Computed values

Within r²SCAN, Sn substituting for Sb in Ca2Pd3Sb (P63/mmc) (1 in 6) is found to have a substitution energy E_sub of 0.4 eV.
C incorporated on the N sublattice (site 4 of 4) in Nb₂TaN₃ (P-3m1) (on 1 of 24 sublattice sites) was studied in PBEsol, where its average DOS within approximately ±0.4 eV of the Fermi level equals 0.226 states/eV per atom.
Within r²SCAN, Ge incorporated on the Sb sublattice in Sc₂Y₂CSb₂ (I4/mmm) (on 1 of 10 sublattice sites) is found to have an a-axis length of 4.482 Å, a c of 15.63 Å, a mean distance between the dopant and its 9 nearest neighbours of 3.066 Å and a relative change in mean atomic volume of -0.757 %.
Rb3RhCl6 (P-3m1) was studied in r²SCAN, where its ΔHf equals -1.7 eV/atom.
Within LDA, Cu₂Ca₆N₄SO (I4/mmm) (remark: doubtful: it includes the strain energy of another functional's geometry) is found to have a ΔHf of -1.3 eV/atom.
Within HSE06, Al incorporated on the Be sublattice in Be₂LiNaP₂ (P-3m1) (on 1 of 8 sublattice sites) (remark: doubtful: it includes the strain energy of another functional's geometry) is found to have a substitution energy E_sub of 1.1 eV.
the (1 0 0) VNb₂HfC₄ surface (I4/mmm) (8.9 Å slab) was studied in PBEsol, where its surface energy per unit area equals 1.6 J/m^2.
Sb substituting for Si in Mn2CoSi (Pmmm) (1 in 8) was studied in r²SCAN (remark: doubtful), where its a-axis length equals 2.910 Å, its cell parameter along the b axis equals 3.953 Å, its c equals 4.031 Å, its mean distance between the dopant and its 8 nearest neighbours equals 2.545 Å and its relative change in mean atomic volume equals 3.295 %.
Within HSE06, the (0 1 0) FeZr₂Si₂ surface (C2/m) (3.9 Å slab) is found to have a calculated bandgap of 0.0 eV.
Vanadium incorporated on the Pt sublattice in fluorite-type platinum dialuminide (Fm-3m) (on 1 of 8 sublattice sites) was studied in r²SCAN, where its substitution energy E_sub equals 4.6 eV.
Within AM05, the (10-10) Ru₅Ta surface (P-62m) (16.4 Å slab) is found to have a work function Φ of 4.3 eV.
Within PBEsol, RhCoCa₃O₆ (R-3c) (remark: doubtful: the run may have ended in a false, metastable or unconverged electronic or spin state) is found to have an average DOS within approximately ±0.4 eV of the Fermi level of 0.448 states/eV per atom and a spin polarization P close to the Fermi level of -57.49 %.
Within HSE12, a neutral O interstitial in V4Cr3Ru (Pmmm) (32-atom cell) is found to have an average DOS within approximately ±0.4 eV of the Fermi level of 0.383 states/eV per atom.
Within PBEsol, Pt₂Ce (Fd-3m) is found to have an average DOS within approximately ±0.4 eV of the Fermi level of 2.649 states/eV per atom, a spin polarization P close to the Fermi level of 39.78 % and a largest on-site spin moment of 0.500 μB.
The (0 1 0) facet of SrI₂ (strontium diiodide) (Pbca) (15.2 Å slab) was studied in HSE06, where its surface energy per unit area equals 0.2 J/m^2.
Within r2SCAN+SOC, Au incorporated on the Ag sublattice (site 2 of 3) in Ag₅Pt (P-6m2) (on 1 of 20 sublattice sites) (remark: doubtful) is found to have an average DOS within approximately ±0.4 eV of the Fermi level of 0.340 states/eV per atom.
Ir incorporated on the Pt sublattice in PtZr₂Si₂ (P4/mbm) (on 1 of 6 sublattice sites) was studied in r²SCAN, where its average DOS within approximately ±0.4 eV of the Fermi level equals 0.405 states/eV per atom.
Within r2SCAN+rVV10, a neutral Ni-site vacancy in AuNi₄Ti (F-43m) (24-atom host supercell) is found to have an average DOS within approximately ±0.4 eV of the Fermi level of 0.808 states/eV per atom.
Pt incorporated on the Ir sublattice in Ni₂RhIr (I-4m2) (on 1 of 9 sublattice sites) was studied in r2SCAN+rVV10, where its average DOS within approximately ±0.4 eV of the Fermi level equals 1.293 states/eV per atom.
ordered Sc₀.₄In₀.₆N (R3m) was studied in PBEsol, where its electron band mass equals 0.16 m_0.
Within HSE12s, a neutral In-site vacancy (site 3 of 6) in GaIn₆Te₄Se₃ (Cm) (42-atom host supercell) is found to have an average DOS within approximately ±0.4 eV of the Fermi level of 0.313 states/eV per atom.
A neutral As-site vacancy in Ga₂NAs (R3m) (28-atom supercell, referenced to the pure elements) was studied in SevenNet-l3i5 (machine-learned potential), where its energy of formation equals 0.5 eV.
Hg incorporated on the Zn sublattice in Zn₄Cu₄Au (I4/mmm) (on 1 of 12 sublattice sites) was studied in HSE06, where its average DOS within approximately ±0.4 eV of the Fermi level equals 0.240 states/eV per atom.
Within vdW-DF, P incorporated on the Te sublattice in LaBaTe₂ (R-3m) (on 1 of 14 sublattice sites) is found to have an average DOS within approximately ±0.4 eV of the Fermi level of 0.742 states/eV per atom.
Within PBEsol, a neutral Ti-site vacancy (site 1 of 5) in NiPt₄Ti₅Ge₅ (Cm) (45-atom host supercell) (remark: doubtful) is found to have a net spin magnetisation per cell of 0.217 μB and a largest on-site spin moment of 0.021 μB.
Cl incorporated on the O sublattice in Ca₃BSbO₃ (P6₃/mmc) (on 1 of 18 sublattice sites) was studied in DD-RSH-CAM (remark: doubtful), where its net spin magnetisation per cell equals 0.500 μB and its largest on-site spin moment equals 0.008 μB.
A film, in (100) orientation, of AlGaBaTe₄ (~8 Å thick, indexed on the ordered crystal's axes) was studied in LDA, where its electron affinity (EA) equals 4.1 eV.
Within HSE06, P incorporated on the Te sublattice (next to 6 Ca) in Ca₂SrTe₃ (P-3m1) (8.33% P-doped) (remark: doubtful: differences from other cells or methods may come from unequal k-meshes, smearings or other settings) is found to have a largest on-site spin moment of 0.631 μB.
Sn₃Ga₂Ti₄Ge₃ (Cm) was studied in r²SCAN, where its average DOS within approximately ±0.4 eV of the Fermi level equals 0.386 states/eV per atom and its excess enthalpy over a mechanical mixture of Amm2 Ti₂GaGe₃ and Amm2 Ti₂GaSn₃ equals 47.48 meV atom⁻¹.
Within PBEsol, a film, in (100) orientation, of AgTiZr (approximately 9 Å thick, with Li on the outermost Ag sites) is found to have an average DOS within approximately ±0.2 eV of the Fermi level of 1.157 states/eV per atom, a spin polarization P close to the Fermi level of 6.96 % and a largest on-site spin moment of 0.891 μB.
Within r²SCAN, MgH₂OCl₂ (Pnma) is found to have a ΔHf of -1.7 eV/atom. Experimentally, it has a formation enthalpy of -967.4 kJ/mol (298.15 K, solution calorimetry).
the (10-10) AgScSe₂ surface (P-3m1) (16.7 Å slab) was studied in r²SCAN, where its IP equals 5.6 eV.